Calculated properties

According to r²SCAN, L12 Fe3Ga has a density of states within about 0.2 eV of the Fermi level of 0.361 states/eV per atom, a mean Fermi velocity of 3.417 10⁵ m/s, a spin polarisation near the Fermi level of -49.60 % and a largest spin moment on one atom of 2.531 μB. As measured, Fe3Ga (Fm-3m) has an ordered moment of 1.7 μB (for Fe).